Computed values

compound & symmetry & system & theory & volume [Å³ per atom] & experimental value \\
\hline
Mg & I4/mmm & - & r2SCAN & 22.5 & Mg (P63/mmc): volume = 23.24 Å³/atom (diffraction) \\
Co3Pd & C2/m & - & PBE & 12.2 & - \\
Ta$_{2}$MoHg & Fm$\bar{3}$m & - & r2SCAN & 17.8 & - \\
PbGe$_{7}$ & P3m1 & - & PBEsol & 24.9 & - \\
La3Mg & Pm-3m & - & r²SCAN+D3(BJ) & 32.9 & - \\
Ba$_{2}$TiSnO$_{6}$ & P4/mmm & uniaxial strain ε = +1.2% along [001] & PBE & 13.9 & - \\
Sr$_{2}$TiPbO$_{6}$ & P4/mmm & - & MACE-MPA-0 (machine-learned potential) & 14.0 & - \\
Ga$_{3}$O$_{4}$ & Fd$\bar{3}$m & - & MACE-MPA-0 (machine-learned potential) & 11.3 & - \\
ZrTi4N5 & I4/m & -1.2% uniaxial strain along [100] & PET-MAD-S 1.6 (machine-learned potential) & 10.1 & - \\
ordered PdNiSi$_{0.5}$Ge$_{1.5}$ & Pm & uniaxial strain ε = -1.5% along [100] & MACE-MPA-0 (machine-learned potential) & 14.7 & - \\
SnO2 & P63/mmc & - & PBE & 29.5 & SnO2 (P42/mnm): volume = 11.92 Å³/atom (diffraction) \\
Al$_{4}$N$_{2}$AsSb & P$\bar{4}$2m & - & r2SCAN & 16.6 & - \\
NiZn & R$\bar{3}$m & initial symmetry C2/m & PBE & 12.2 & NiZn (Pm-3m): volume = 12.30 Å³/atom (diffraction) \\
ordered SnGe$_{1.5}$Si$_{0.5}$N$_{4}$ & Cm & uniaxial strain ε = +1.2% along [001] & PBEsol & 10.8 & - \\
PdAgAl$_{4}$ & P4/mmm & - & PBE & 18.5 & - \\
ordered Cd$_{0.5}$Zn$_{0.5}$WO$_{4}$ & P2 & uniaxial strain ε = +1.2% along [100] & PET-MAD-S 1.6 (machine-learned potential) & 11.8 & - \\